Computed values

1. YCr$_2$Ge$_2$ in #139: PET-OMat-S (machine-learned potential) (remark: without LO-TO splitting) highest-frequency Γ mode without LO–TO splitting 293 cm⁻¹
2. Cu$_3$BS$_4$ in #121: PET-OMat-S (machine-learned potential) (remark: without LO-TO splitting) highest-frequency Γ mode without LO–TO splitting 590 cm⁻¹
3. CaPb$_2$S$_3$ in #139: PBEsol (remark: without LO-TO splitting) highest-frequency Γ mode without LO–TO splitting 224 cm⁻¹
4. Ta$_2$NbW$_2$Si$_4$ in #12: PET-OMAD-S (machine-learned potential) (remark: without LO-TO splitting) highest-frequency Γ mode without LO–TO splitting 454 cm⁻¹
5. C$_{28}$H$_{20}$F$_4$N$_6$ in #11, pressure: 3 GPa: rVV10 (remark: without LO-TO splitting) highest-frequency Γ mode without LO–TO splitting 3367 cm⁻¹
6. Eu$_2$GeN$_2$O$_2$ in #164: SevenNet-0 (machine-learned potential) (remark: without LO-TO splitting) highest-frequency Γ mode without LO–TO splitting 811 cm⁻¹
7. Zn$_7$Al$_3$ in #12: PET-OMat-S (machine-learned potential) (remark: without LO-TO splitting) highest-frequency Γ mode without LO–TO splitting 259 cm⁻¹
8. Co$_3$CuPtNi$_3$ in #69: EAM (force field) (remark: without LO-TO splitting) highest-frequency Γ mode without LO–TO splitting 304 cm⁻¹
9. PuSe (plutonium selenide) in #221: PBEsol (remark: without LO-TO splitting) highest-frequency Γ mode without LO–TO splitting 122 cm⁻¹
10. TiV$_5$Mo$_2$ in #139: MACE-MPA-0 (machine-learned potential) (remark: without LO-TO splitting) highest-frequency Γ mode without LO–TO splitting 275 cm⁻¹
11. CsRbRhCl$_4$Br$_2$ in #119: PET-OMat-S (machine-learned potential) (remark: without LO-TO splitting) highest-frequency Γ mode without LO–TO splitting 298 cm⁻¹
12. CdAl$_2$Te$_4$ in #111: PET-OMAD-S (machine-learned potential) (remark: without LO-TO splitting) highest-frequency Γ mode without LO–TO splitting 346 cm⁻¹
13. V$_2$RuNi$_3$ in #123: PET-OMat-S (machine-learned potential) (remark: without LO-TO splitting) highest-frequency Γ mode without LO–TO splitting 265 cm⁻¹
14. SrNiS3 in P63/mmc: PET-MAD-S 1.6 (machine-learned potential) (remark: without LO-TO splitting) highest-frequency Γ mode without LO–TO splitting 377 cm⁻¹
15. BiSeI in P21/m: SevenNet-l3i5+D3(BJ) (machine-learned potential) (remark: without LO-TO splitting) highest-frequency Γ mode without LO–TO splitting 168 cm⁻¹ [lab value: BiSeI (Pnma): highest zone-centre phonon = 181 cm⁻¹ (film, Raman)]
16. CdHg4SeTe4 in Imm2: PET-OMAD-S (machine-learned potential) (remark: without LO-TO splitting) highest-frequency Γ mode without LO–TO splitting 153 cm⁻¹
17. ordered Ga$_{0.8}$Al$_{0.2}$P in #119: GFN1-xTB (tight binding) (remark: without LO-TO splitting) highest-frequency Γ mode without LO–TO splitting 395 cm⁻¹
18. SrMnSO$_6$ in #149: PBEsol (remark: without LO-TO splitting) highest-frequency Γ mode without LO–TO splitting 756 cm⁻¹
19. C$_2$H$_4$N$_2$NiSe$_4$ in #14: rVV10 (remark: without LO-TO splitting) highest-frequency Γ mode without LO–TO splitting 3315 cm⁻¹
20. ordered Al$_{0.25}$Ga$_{0.75}$Te$_{0.75}$Se$_{0.25}$ in #8: MACE-MPA-0+D3(BJ) (machine-learned potential) (remark: without LO-TO splitting) highest-frequency Γ mode without LO–TO splitting 335 cm⁻¹
21. ordered Hf$_{0.25}$Ti$_{0.75}$Al$_2$ in #8: PET-OMat-S (machine-learned potential) (remark: without LO-TO splitting) highest-frequency Γ mode without LO–TO splitting 375 cm⁻¹
22. ordered Sn$_{0.5}$Ge$_{0.5}$SSe, sheet: PBEsol (remark: without LO-TO splitting) highest-frequency Γ mode without LO–TO splitting 347 cm⁻¹
23. Nb$_2$Co$_4$Si$_3$ in #164: SevenNet-l3i5 (machine-learned potential) (remark: doubtful: it relaxed to a cell whose proportions differ from the given one's by over 8%; without LO-TO splitting) highest-frequency Γ mode without LO–TO splitting 289 cm⁻¹
24. ordered ZnGe$_{0.5}$Si$_{0.5}$As$_2$ in #1: PET-OMat-S (machine-learned potential) (remark: without LO-TO splitting) highest-frequency Γ mode without LO–TO splitting 378 cm⁻¹